First-principles data

Fe$_5$Ni (R$\bar{3}$m), biaxially strained by -0.8% in the (11$\bar{2}$0) plane by MACE-MPA-0 (machine-learned potential) -> strain energy per atom 0.112 meV per atom, direction-averaged in-plane stress σ$_{ip}$ (positive for tension) -0.189 GPa
V$_2$MoRu (Fm$\bar{3}$m), pressure: 4.5 GPa by DFT (PBEsol) (remark: without LO-TO splitting) -> highest phonon wavenumber at q = 0 (without LO–TO splitting) 258 cm^-1
Al$_3$As$_2$Sb (P3m1), uniaxial ε_[0001] = +1.5%, ε$_⊥$ = 0 by r2SCAN+D3(BJ) -> theoretical bandgap energy 1.03 eV
FePd$_3$B$_4$ (Pm) by PET-OMat-S (machine-learned potential) -> cell volume per atom 10.0 A^3/atom
In$_2$HfZrSi$_2$ (P$\bar{3}$m1) by SevenNet-0 (machine-learned potential) -> formation energy from the elements -0.11 eV per atom
HgInAlTe$_4$ (I$\bar{4}$) by DFT (PBEsol) -> formation energy from the elements -0.30 eV per atom
double perovskite caesium silver indium bromide (Fm$\bar{3}$m) by r2SCAN+D3(BJ) -> theoretical bandgap energy 0.70 eV [lab value: optical gap = 2.36 eV (powder, diffuse reflectance)]
In$_9$Al$_2$GaTe$_3$Se$_9$ (P31m), biaxially strained by -1% in the (0001) plane by MACE-MPA-0+D3(BJ) (machine-learned potential) -> cell volume per atom 29.9 A^3/atom
InGa$_3$Al$_2$N$_6$ (Pm), uniaxial ε_[010] = +2%, ε$_⊥$ = 0 by r2SCAN meta-GGA -> strain energy per atom 4.839 meV per atom, longitudinal stress in uniaxial tension (+) or compression (−) 6.793 GPa
PtCu$_3$Sn$_4$ (P2/m), biaxially strained by -2% in the (010) plane by DFT (PBE) -> d$_{max}$ from Sn to its first coordination shell 2.766 Å, lattice strain Δd/d$_0$ of the (010) planes 2.318 %
BiSbTe$_3$, sheet by DFT (PBEsol) -> valence band maximum below the vacuum level 5.17 eV
cubic titanium(IV) carbide, pressure: 7.5 GPa by DFT (PBE) -> density of states N(E) averaged over approximately E$_F$ ± 0.2 eV 0.145 states/eV per atom
NbSn3S8 (R-3m) by r2SCAN meta-GGA (remark: doubtful) -> density of states N(E) averaged over approximately E$_F$ ± 0.4 eV 0.292 states/eV per atom
Ag$_3$Au$_5$ (I4/mmm), biaxially strained by +1% in the (110) plane by EAM (force field) -> strain energy per atom 0.872 meV per atom, direction-averaged in-plane stress σ$_{ip}$ (positive for tension) 0.804 GPa
TiReGe (P$\bar{6}$2m), -1% axial strain in the [11$\bar{2}$0] direction by DFT (PBE) (remark: doubtful: the k-mesh, or the interpolation on it, may be too coarse) -> density of states N(E) averaged over approximately E$_F$ ± 0.2 eV 0.240 states/eV per atom
Na2PtO2 (Immm) by DFT (PBE) -> unit-cell parameter a 3.175 Å, cell parameter along the b axis 4.642 Å, lattice constant c 9.582 Å, density ρ 6.422 g/cm^3, mean nearest-neighbour distance 2.180 Å, smallest first-neighbour distance of oxygen 2.069 Å [lab value: a = 3.119, b = 4.585, c = 9.588 Å (diffraction, on the paper's own axes)]
Sr2CdWO6 (Imm2, orthorhombic) by r2SCAN+D3(BJ)-ATM (remark: doubtful: it includes the strain energy of another functional's geometry) -> energy relative to the I4/m phase 53.82 meV per atom
MoNiSi2 (Pmn21) by PET-OMat-S (machine-learned potential) -> Hill shear modulus 76.42 GPa, Hill Young's modulus E$_H$ 202.2 GPa, Poisson's ratio from the Hill-averaged bulk and shear moduli 0.323, longitudinal wave speed c$_L$ in a polycrystal 6.531 km/s, v$_t$ (polycrystal) 3.341 km/s, Θ$_D$ (elastic) 476.6 K
Cd5HgTe6 (P3m1) by PET-OMat-S (machine-learned potential) (remark: without LO-TO splitting) -> highest phonon wavenumber at q = 0 (without LO–TO splitting) 147 cm^-1
NaLiMg2F6 (Amm2), at 2.5 GPa by HSE06@PBE -> theoretical E$_g$^dir 9.652 eV
HgZnSSe (R3m), biaxially strained by +2% in the (0001) plane by CHGNet 0.3.0 (machine-learned potential) -> strain energy per atom 2.388 meV per atom, direction-averaged in-plane stress σ$_{ip}$ (positive for tension) 0.731 GPa
Dy$_3$Co$_2$Si$_3$ (Cmcm) by DFT (PBE) -> cell volume per atom 18.1 A^3/atom
Sn3GeO8 (I-42m) by SevenNet-l3i5 (machine-learned potential) -> cell volume per atom 11.3 A^3/atom
collapsed tetragonal calcium iron arsenide by MACE-MPA-0 (machine-learned potential) -> cell volume per atom 16.0 A^3/atom
Mo2IrCo (P3m1) by DFT-LDA -> magnetization M 0.15 μB/atom
TiFe$_2$Co (Amm2) by DFT (PBE) -> unit-cell parameter a 8.475 Å, cell parameter along the b axis 4.988 Å, lattice constant c 9.278 Å
Mn$_2$FeNi$_9$ (Cmmm), biaxially strained by -2% in the (001) plane by MEAM (force field) -> strain energy per atom 6.499 meV per atom, direction-averaged in-plane stress σ$_{ip}$ (positive for tension) -4.750 GPa
tetragonal caesium superoxide (I4/mmm), (001) in-plane biaxial strain of -3.6%, no out-of-plane cell relaxation by r2SCAN meta-GGA -> lowest optical-branch frequency at the BZ center (negative for an imaginary mode) 162.5 cm^-1
CuAl$_3$ (Pm$\bar{3}$m) by DFT (PBE) -> density ρ 3.952 g/cm^3, mean nearest-neighbour distance 2.779 Å, unit-cell parameter a 3.930 Å, average distance from the Cu site to its 12 nearest neighbors 2.779 Å
Ru (Fm-3m) by DFT (PBEsol) -> cell volume per atom 13.3 A^3/atom [lab value: Ru (P63/mmc): volume = 13.55 Å³/atom (diffraction)]
Hf$_2$TaSe$_6$ (P$\bar{3}$m1) by rev-vdW-DF2 -> density ρ 7.862 g/cm^3, mean nearest-neighbour distance 2.649 Å, unit-cell parameter a 3.649 Å, lattice constant c 18.53 Å, average distance from the Ta site to its 6 nearest neighbors 2.637 Å
SnSi$_6$Ge$_7$ (R3), (0001) in-plane biaxial strain of +1.6%, no out-of-plane cell relaxation by SCAN -> theoretical bandgap energy 0.61 eV